Calculated properties

Crystal; Symmetry; System; experimental value; Functional; Remark; Result
Mg3Au; -; (0001) film, about 8 Å thick, with Ag for the outermost Mg; -; PBEsol; -; workfunction 4.04 eV
GeSiO₄ (010) surface; Cmmm; t_film = 15.3 Å; -; PBE+D3(BJ); -; ionisation energy 7.65 eV
θ-Al₂O₃ (100) surface; C2/m; t_film = 17.4 Å; bulk Al2O3 (θ, C2/m): band gap = 7.4 eV; PBE+D4; -; calculated band gap 4.29 eV
CuMgSrSb₂ (112̄0) surface; P3m1; t_film = 4.4 Å; -; PET-OMAD-S (machine-learned potential); -; surface energy γ 0.51 J m-2
Nb4Se7Te; P3m1; Ta substituting for Nb (site 4 of 4), 1 in 12; -; GFN1-xTB (tight binding); -; D(E) averaged from about 0.4 eV below to about 0.4 eV above E_F 1.059 states/eV per atom
Si₄GeC₃; P4̄3m; -; -; LDA; doubtful; D(E) averaged from about 0.4 eV below to about 0.4 eV above E_F 0.110 states/eV per atom
wurtzite ZnSe; P63mc; -; volume = 22.39 Å³/atom (diffraction); r2SCAN; -; mean atomic volume 22.8 Å³ per atom
W₂B; I4/mcm; neutral Hᵢ defect, 24-atom supercell at -2% equibiaxial strain parallel to (001), B-rich growth conditions; -; PET-OMat-S (machine-learned potential); -; formation enthalpy 0.77 eV